Calculated properties

We ran r2SCAN+D3(BJ) on cubic ordered AlSb$_{0.75}$P$_{0.25}$ (space group #215) and found that its Voigt-Reuss-Hill Poisson ratio ν$_{VRH}$ is 0.263, its H$_{V}$ (empirical estimate) is 5.495 GPa, its longitudinal sound speed in the polycrystalline material is 5.365 km/s, its aggregate shear-wave velocity V$_{S}$ is 3.044 km/s and its Debye temperature from elastic wave velocities is 337.4 K.

We ran PBE on tetragonal RuHfPb$_{2}$O$_{6}$ (space group #99) (at 10 GPa) and found that its cell volume per atom is 13 Å³/atom.

We ran LDA on monoclinic ditantalum pentoxide (space group #12) and found that its distance from tantalum to the closest atom in its first coordination shell is 1.891 Å and its distance from Ta to its farthest first-shell neighbor is 2.152 Å.

We ran HSE06@PBE on Sn2Ge2Se2TeS (space group Pm) and found that its calculated E$_{g}$^dir is 1.024 eV.

When hexagonal dinickel germanide (space group #194) is calculated with revTPSS, the formation energy is -0.4 eV/atom. In experiments on Ni2Ge (Pnma), the formation enthalpy is -110.1 kJ/mol, or -0.3804 eV/atom.

We ran PET-OMat-S (machine-learned potential) on chalcopyrite ZnGeAs2 (space group I-42d) (+1% uniaxial strain along [001]) and found that its cell volume per atom is 24 Å³/atom. Measurements on unstrained ZnGeAs2 (I-42d) find a volume of 22.40 Å³/atom (diffraction).

When ScB3N4 (space group Pmm2) is calculated with MACE-MPA-0 (machine-learned potential) (remark: doubtful: it includes the strain energy of another functional's geometry), the formation energy is -0.6 eV/atom.

We ran rVV10 on MnFe2Co (space group Cmmm) (+4.5% biaxial strain in the (100) plane) and found that its average DOS within approximately ±0.2 eV of the Fermi level is 1.262 states/eV per atom, its Fermi-surface average of v$_{F}$ is 2.589 10⁵ m/s, its spin polarization near E$_{F}$ is 10.37 % and its maximum local spin moment is 2.263 μB.

We ran r2SCAN+rVV10 on orthorhombic CrWO$_{6}$ (space group #38) and found that its calculated band gap is 1.2 eV.

We ran PBEsol on MgZn3O4 (space group P3m1) (-2% biaxial strain in the (0001) plane) (remark: doubtful) and found that its average high-frequency dielectric constant is 4.472.

When 3R-moly disulfide (space group #160) is calculated with PBE+D3(BJ) (remark: without LO-TO splitting), the highest phonon wavenumber at q = 0 (without LO–TO splitting) is 463 cm-1. When MoS2 (P63/mmc) is measured, the highest zone-centre phonon is 470 cm⁻¹ (300 K, infrared reflectivity).

We ran PBEsol0 on rhombohedral BiCuF$_{4}$ (space group #166) and found that its calculated E$_{g}$^dir is 3.493 eV.

We ran HSE06@PBE on a free-standing 2D crystal of SnPbCl$_{4}$ and found that its calculated E$_{g}$^dir is 3.807 eV.

When a sheet of BiI3 is calculated with PW91, the E$_{vac}$ − E$_{CBM}$ is 3.9 eV.

When hexagonal Al$_{4}$Ag (space group #187) (+2% equibiaxial strain in (11-20)) is calculated with PBEsol, the (11-20) out-of-plane strain is -2.380 %.

We ran LAK on monoclinic ordered GeS$_{0.125}$Se$_{0.875}$ (space group #6) and found that its calculated band gap is 1.0 eV.